Calculations on Sr<sub>2</sub>AgP<sub>2</sub>O<sub>8</sub> [C2/m] with HSE06 yield a calculated E<sub>g</sub>^dir of 2.32 eV.

Calculations on O3-RhNaO<sub>2</sub> [R-3m] with HSE06 yield a calculated E<sub>g</sub>^dir of 3.34 eV and a calculated band gap including spin-orbit coupling of 3.22 eV. As measured, it has a band gap of 1.8 eV (298 K, UV-vis diffuse reflectance).

Calculations on Zr<sub>2</sub>BrCl<sub>3</sub> [P-6m2] with HSE06 yield a calculated E<sub>g</sub>^dir of 1.92 eV and a calculated band gap including spin-orbit coupling of 0.98 eV.

With HSE06, we obtain for PbAgF<sub>6</sub> [P-1] a calculated E<sub>g</sub>^dir of 2.82 eV and a calculated band gap including spin-orbit coupling of 2.76 eV.

With r2SCAN+U+rVV10, we obtain for MnH2I2 [C2/m] a calculated E<sub>g</sub>^dir of 3.39 eV and a calculated band gap including spin-orbit coupling of 2.50 eV.

With HSE06, we obtain for cubic Cu<sub>3</sub>B<sub>7</sub>O<sub>13</sub>Cl a calculated E<sub>g</sub>^dir of 3.57 eV.

With HSE06, we obtain for Sm2SnS5 [Pbam] (remark: 4f levels left out) a calculated E<sub>g</sub>^dir of 0.82 eV.

With HSE06, we obtain for CaSrRb<sub>2</sub>Cl<sub>6</sub> [P2<sub>1</sub>/c] a calculated E<sub>g</sub>^dir of 6.90 eV and a calculated band gap including spin-orbit coupling of 6.87 eV.